formula & symmetry & case & theory & remark & result & experiment \\
\hline
ordered Hf$_{1.5}$Zr$_{1.5}$O & C2 & -2% biaxial strain in the (001) plane & SevenNet-l3i5 (machine-learned potential) & - & volume 17.6 Å³/atom & - \\
ordered WS$_{1.5}$Se$_{0.5}$ & P3m1 & - & PBE+D3(BJ) & - & calculated smallest direct gap 1.441 eV & - \\
Mo$_{8}$N$_{5}$ & P$\bar{4}$m2 & - & r2SCAN & - & density of states within about 0.4 eV of the Fermi level 0.574 states/eV per atom & - \\
Pt3PdGeSi3 & Pm & +3% biaxial strain in the (100) plane & revTPSS & - & density of states within about 0.2 eV of the Fermi level 0.302 states/eV per atom & - \\
BCT-zinc(II) oxide & - & +3% biaxial strain in the (001) plane & revPBE+D3(BJ) & - & volume 13.0 Å³/atom & unstrained ZnO (P63mc): volume = 11.90 Å³/atom (293 K, diffraction) \\
Bi2S3 & - & sheet & PBEsol & - & ionization energy 6.37 eV & - \\
Sn$_{3}$Si$_{2}$C$_{3}$ & Amm2 & - & PET-OMAD-S (machine-learned potential) & without LO-TO splitting & top optical phonon 1077 cm-1 & - \\
Pt$_{3}$ZnO$_{4}$ & Pm$\bar{3}$n & - & r2SCAN & - & density of states within about 0.4 eV of the Fermi level 0.213 states/eV per atom & - \\
wurtzite aluminum antimonide & P6$_{3}$mc & -2.4% biaxial strain in the (11-20) plane & PBE & doubtful & static permittivity 12.8 & unstrained AlSb (F-43m): static permittivity = 12.04 \\
Gd2FeC4 & Ibam & - & PBE+U & - & lattice constant a 7.496 Å; lattice constant b 9.861 Å; lattice constant c 5.096 Å & - \\
Ta$_{6}$Cr$_{7}$ & R$\bar{3}$m & - & PBEsol & - & density of states within about 0.4 eV of the Fermi level 0.905 states/eV per atom & - \\
ilmenite cadmium metastannate & R$\bar{3}$ & +2.4% uniaxial strain along [0001] & PBEsol & - & calculated smallest direct gap 1.109 eV & unstrained CdSnO3 (ilmenite, R-3): band gap = 3.07 eV \\
HfMo$_{2}$TiO$_{8}$ & P2/m & +1.5% uniaxial strain along [001], other dimensions held & r2SCAN & - & net moment 0.33 μB/atom & - \\
MnCoPd$_{3}$Ni$_{3}$ & P$\bar{4}$m2 & - & PBE & - & volume 13.1 Å³/atom & - \\
ordered Cs$_{0.5}$Na$_{0.5}$Cl & R$\bar{3}$m & - & RPBE & - & lowest optical phonon at the zone centre (negative if imaginary) 53.87 cm⁻¹ & - \\
HgZnTe2 & P-4m2 & - & LDA & - & volume 31.1 Å³/atom & - \\
ordered W$_{0.75}$Mo$_{0.25}$O$_{3}$ & Pmmm & +1% uniaxial strain along [100] & PBE & - & lattice constant a 3.862 Å; lattice constant b 5.404 Å; lattice constant c 10.81 Å; density 6.179 g/cm³; mean distance to the nearest neighbour 1.915 Å; shortest distance from O to its first shell of neighbours 1.905 Å & - \\
Au$_{4}$MnO$_{4}$ & I$\bar{4}$2m & -0.75% uniaxial strain along [001] & PBE & - & net moment 0.08 μB/atom & - \\
ScIn$_{2}$AlO$_{6}$ & P$\bar{6}$m2 & - & MACE-MPA-0 (machine-learned potential) & - & lowest optical phonon at the zone centre (negative if imaginary) 80.73 cm⁻¹ & - \\
SnGe3Si2N8 & Pm & - & HSE06@PBE & - & calculated band gap 3.65 eV & - \\
Ba$_{3}$PbTi$_{2}$O$_{9}$ & P4mm & at 15 GPa & AM05 & - & hole mass (harmonic mean over directions) 0.526 m_e & - \\
Zr$_{2}$Ti$_{2}$NbN$_{5}$ & Immm & at 8 GPa & PBEsol & - & volume 10.3 Å³/atom & - \\
Ga$_{3}$AlSbPAs$_{2}$ & Pm & -1.5% biaxial strain in the (001) plane & PBEsol & - & lattice constant a 5.622 Å; lattice constant b 3.988 Å; lattice constant c 8.179 Å; density 4.878 g/cm³; mean distance to the nearest neighbour 2.421 Å; shortest distance from Al to its first shell of neighbours 2.387 Å & - \\
CsCl-type YZn & - & at 2 GPa & r2SCAN & - & volume 22.0 Å³/atom & YZn (Pm-3m) at ambient pressure: volume = 22.90 Å³/atom (diffraction) \\